Simulation summary

| Compound | Space group | Theory | Result | lab value |
|---|---|---|---|---|
| ZrSiSe | P4/nmm | GGA-PBEsol | volume 18 Å³ per atom | volume = 18.30 Å³/atom (diffraction) |
| MnMg2B6 | C2/m | SevenNet-0 (machine-learned potential) | bulk modulus 202 GPa | - |